First-principles data

| crystal | space group | measured | functional | E_form [eV/atom] |
|---|---|---|---|---|
| Mg2ZrGeN4 | Cm | - | MACE-MPA-0 (machine-learned potential) | -0.58 |
| SrMg2 | Fd-3m | SrMg2 (P63/mmc): formation enthalpy = -21.4 kJ/mol | PET-OMAD-S (machine-learned potential) | -0.10 |